DFT results

CaNH (#62) by r²SCAN → volume 11.4 Å³/atom
PtAu2I2Cl2 (#2) by r2SCAN+rVV10 → volume 27.6 Å³/atom
Co4Ni (P4/mmm) by r²SCAN → volume 10.9 Å³/atom
Ca2Fe2O5 (P4/mmm) by r2SCAN+U → largest atomic moment 3.71 μB, magnetisation 0.00 T, lead of parallel spins over the best other order -341 meV per magnetic atom; vs measured: Ca2Fe2O5 (Pnma): ordered moment = 4.5 μB (for Fe, 4.2 K)
BiPt4Te3 (Imm2) by r²SCAN → bulk modulus 120 GPa
Cs2SnIrO6 (#164) by r²SCAN → energy of formation -1.30 eV/atom
SrZnIn (P63/mmc) by r²SCAN → calculated band gap 0.00 eV
NbNi3 (#59) by r²SCAN → volume 12.0 Å³/atom; vs measured: volume = 12.44 Å³/atom (diffraction)
Li5Mg3MoO8F (#157) by r²SCAN → net moment 0.00 μB/atom
PbHg2Cl6 (#162) by r2SCAN+rVV10 → volume 27.6 Å³/atom
TiPtGa (#194) by r²SCAN → calculated band gap 0.00 eV
NaFe2OF5 (Pmc21) by r2SCAN+U → energy of formation -2.52 eV/atom
BeH(BH4) (#24) by r²SCAN → calculated band gap 6.19 eV
RbBiO3 (#143), compare: structure by LDA against the same structure → energy in LDA above the lower structure in its try's report 28 meV per atom
SrLu2O4 (#63) by r²SCAN → energy of formation -3.60 eV/atom
Mo2FeB2 (P4/mbm) by r²SCAN → density 8.50 g/cm³, energy above competing phases -31 meV/atom, cohesive energy 6.11 eV/atom, states at Fermi level 0.38 per eV per atom; vs measured: density = 8.441 g/cm³